First-principles data

Within GGA-PBEsol, cadmium zirconate (CdZrO3) [R3c] is found to have a lattice parameter along the a axis of 5.541 Å, a unit-cell parameter c of 14.48 Å, a density of 6.510 g/cc and an average distance from each atom to its closest neighbor of 2.086 Å.
Within r2SCAN+rVV10, LaBaPI2 [P-6m2] (at 6 GPa) is found to have a lattice parameter along the a axis of 4.554 Å, a unit-cell parameter c of 10.89 Å, a density of 4.763 g/cc, an average distance from each atom to its closest neighbor of 3.057 Å and an average distance from the La site to its 3 nearest neighbors of 2.630 Å.
Within GGA-PBE, Au6In4SnBi [C2/m] (-1.2% biaxial strain in the (010) plane) is found to have a lattice parameter along the a axis of 14.54 Å, a unit-cell parameter b of 5.094 Å, a unit-cell parameter c of 9.421 Å, a density of 11.74 g/cc, an average distance from each atom to its closest neighbor of 2.865 Å and a shortest Au–neighbor distance in the first coordination shell of 2.838 Å.
In experiments on Cs2SnCl6 (K2PtCl6 type, Fm-3m) at ambient pressure, a = 10.355 Å. Within r²SCAN, vacancy-ordered double perovskite cesium hexachlorostannate (pressurized to 2 GPa) is found to have a lattice parameter along the a axis of 10.09 Å, a density of 3.865 g/cc, an average distance from each atom to its closest neighbor of 2.694 Å, a shortest Sn–neighbor distance in the first coordination shell of 2.444 Å, a maximum first-shell Sn–neighbour separation r_max of 2.444 Å and a (V − V0)/V0 of -10.91 %.
Experiment gives Si (Fd-3m) a = 5.43 Å (face-centred cubic) and a density of 2328 kg/m³ (300 K, n-type). diamond cubic silicon was studied in GGA-PBE, where its lattice parameter along the a axis equals 5.475 Å, its density equals 2.273 g/cc, its average distance from each atom to its closest neighbor equals 2.371 Å and its shortest Si nearest-neighbor distance equals 2.371 Å.
Within GGA-PBEsol, SnGe [Pmma] (pressurized to 6 GPa) is found to have a lattice parameter along the a axis of 4.161 Å, a unit-cell parameter b of 4.198 Å, a unit-cell parameter c of 5.970 Å, a density of 6.094 g/cc, an average distance from each atom to its closest neighbor of 2.508 Å and an average distance from the Sn site to its 4 nearest neighbors of 2.634 Å.
Within GGA-PBE, Mn3Co6Ga2Sb [P-3m1] is found to have a lattice parameter along the a axis of 4.109 Å, a unit-cell parameter c of 10.09 Å, a density of 8.770 g/cc and an average distance from each atom to its closest neighbor of 2.469 Å.
Ga2PAs [Pmn2_1] (biaxially strained by -1% in the (001) plane) was studied in GGA-PBEsol, where its lattice parameter along the a axis equals 3.886 Å, its unit-cell parameter b equals 7.774 Å, its unit-cell parameter c equals 5.584 Å, its density equals 4.830 g/cc, its average distance from each atom to its closest neighbor equals 2.367 Å and its shortest As–neighbor distance in the first coordination shell equals 2.423 Å.
As measured, ScAuSn (F-43m) has a = 6.419 Å (X-ray diffraction). Within GGA-PBE, half-Heusler ScAuSn is found to have a lattice parameter along the a axis of 6.507 Å, a density of 8.695 g/cc and an average distance from each atom to its closest neighbor of 2.817 Å.
HfWTaC3 [P-3m1] (pressurized to 15 GPa) was studied in GGA-PBE, where its lattice parameter along the a axis equals 3.126 Å, its unit-cell parameter c equals 15.37 Å, its density equals 14.79 g/cc, its average distance from each atom to its closest neighbor equals 2.197 Å and its average distance from the Ta site to its 6 nearest neighbors equals 2.206 Å.
Within GGA-PBEsol, GeSi3O8 [Immm] is found to have a lattice parameter along the a axis of 5.490 Å, a unit-cell parameter b of 6.013 Å, a unit-cell parameter c of 6.057 Å, a density of 4.731 g/cc and an average distance from each atom to its closest neighbor of 1.787 Å.
ScInN2 [C2/m] (biaxially strained by +1% in the (001) plane) was studied in GGA-PBEsol, where its lattice parameter along the a axis equals 14.25 Å, its unit-cell parameter b equals 3.280 Å, its unit-cell parameter c equals 6.372 Å, its density equals 6.468 g/cc, its average distance from each atom to its closest neighbor equals 2.258 Å and its shortest In–neighbor distance in the first coordination shell equals 2.300 Å.